DFT results

At the r²SCAN level, the (11-20) surface of MgYCuP2 (space group P3m1) (12.0 Å film) shows a calculated energy gap of 0.79 eV.

Measurements on Ga2Te5 (I4/m) find a smallest direct gap of 1.36 eV (film, optical absorption corrected for scattering). At the r²SCANh level, orthorhombic Ga2Te5 (space group Cmc21) shows a calculated energy gap of 1.32 eV.

According to HSE06, the (11-20) trigonal CoH6LiNa2 surface (space group P-3m1) (5.0 Å film) has a calculated energy gap of 4.21 eV.

According to rev-vdW-DF2, trigonal S6Sn2Te (space group P-31m) has a calculated energy gap of 0.89 eV.

According to PBEsol, monoclinic ordered ScP0.5Sb0.5 (space group C2/m) has a calculated energy gap of 0.00 eV.

According to r²SCAN, a (100) thin film of In8Zn (about 10 Å thick ({110} on the underlying cubic axes), with Mg for the outermost In) has a calculated energy gap of 0.00 eV.

According to r²SCAN, monoclinic Ge2NbSi2Ti (space group C2) has a calculated energy gap of 0.00 eV.

According to r²SCAN, the (11-20) rhombohedral AuBa2Si surface (space group R3m) (4.4 Å film) has a calculated energy gap of 0.00 eV.

According to r²SCAN, monoclinic Bi6LaY5 (space group C2/m) has a calculated energy gap of 0.00 eV.

According to PBE0, monoclinic IPZn (space group P21/m) has a calculated energy gap of 0.74 eV.

At the TASK level, monoclinic CdN3TaZn (space group C2/m) shows a calculated energy gap of 1.95 eV.

In experiments on bulk MnO2 (β), the band gap is 0.26 eV (thermal gap from intrinsic conduction, intrinsic conductivity vs temperature). According to HISS, the (0 0 1) gamma-MnO2 surface (space group C2/m) (6.0 Å film) (remark: not the ground state) has a calculated energy gap of 2.28 eV.

According to HSE12s, the (11-20) trigonal CoFe5 surface (space group P-3m1) (4.0 Å film) has a calculated energy gap of 0.00 eV.

According to HSE06, the (0 0 1) monoclinic KNaO6Ru2 surface (space group C2/c) (3.4 Å film) (remark: not the ground state; doubtful: a missing or small moment may come from starting with too little spin, or none) has a calculated energy gap of 0.96 eV.

According to PBEsol, tetragonal CuNbRu (space group I4mm) has a calculated energy gap of 0.00 eV.

At the HSE06 level, the (0 1 0) monoclinic ordered Cs0.4Li0.6I surface (space group C2/m) (7.0 Å film) shows a calculated energy gap of 4.38 eV.